First-principles data

Compound; Symmetry; Case; Theory; Remark; Theoretical band gap [eV]; measured
Ba2Sr2Hf3ZrO12; P4mm, tetragonal; -; DFT (LDA); -; 3.36; -
MgZn3S2Se2; P3m1, trigonal; (11-20) facet, film 9.8 angstroms in thickness; HSE06@PBE; -; 3.31; -
strontium magnesium fluoride; Cmc2_1, orthorhombic; -; PBE0@PBE; -; 9.63; -
Li3PS4; I-42m; (100) surface, 5.6 Å film; HSE06@PBE; -; 3.81; -
skippenite (Bi2Se2Te); R-3m; -; PBE0@PBE; -; 1.48; Bi2Se2Te (alloy, R-3m): band gap 0.25 eV (ARPES at 10-80 K)
ZrTa4C5; C2/m, monoclinic; (100) facet, film 13.7 angstroms in thickness; DFT-PBEsol; -; 0.00; -
D022 TiAl3; I4/mmm; (100) surface, 9.5 Å film; DFT-PBEsol; -; 0.00; bulk TiAl3 (phase not stated): band gap 0 eV (metallic, no gap)
BiS2; C2/m; -; DFT-PBE; -; 1.14; optical gap 1.1 eV (at an unstated temperature, by UV-Vis-NIR spectroscopy)
CaCdBr4; P2/m, monoclinic; two-dimensional (2D) nanosheet, number of layers: 3; HSE06@PBE; -; 4.28; -
B2S2Te; P-3m1, trigonal; -; DFT (LDA); -; 0.00; -
rutile HfO2; P42/mnm; (001) surface, 8.0 Å film; DFT-HSE06; -; 4.55; HfO2 (phase not stated): band gap 5.6 eV (approximate, gate dielectric)
gallium antimonide; P4/nmm, tetragonal; -; DFT-PBE; -; 0.00; GaSb (F-43m): band gap 0.68 eV (300 K)
HfCoNiSi2; I-4m2, tetragonal; (100) facet, film 5.5 angstroms in thickness; RPBE; -; 0.00; -
In5GaP6; P31m, trigonal; (10-10) facet, film 6.2 angstroms in thickness; HSE06@PBE; -; 1.81; -
W2MoS5Se; Cm, monoclinic; two-dimensional (2D) nanosheet, 1 monolayer; HSE06@PBE; -; 2.39; -
alpha-GeTe; R3m; -; DFT-r2SCAN; doubtful: the k-points may have missed a band edge, or a crossing of bands; 0.86; optical gap 0.8 eV (crystalline, approximate absorption edge, probably Burstein-shifted above the true gap)